| Formula | Symmetry | Theory | Volume [Å³ per atom] | lab value |
|---|---|---|---|---|
| rock-salt AlAs | Fm-3m | r2SCAN meta-GGA | 18.2 | AlAs (F-43m): volume 22.67 Å³/atom (diffraction) |
| BaGeCl4 | P4/nmm | optB88-vdW | 27.3 | - |
| InAl2P2As | P3m1 | revPBE+D3(BJ) | 22.2 | - |
| AlB7As8 | Pmm2 | rev-vdW-DF2 | 19.3 | - |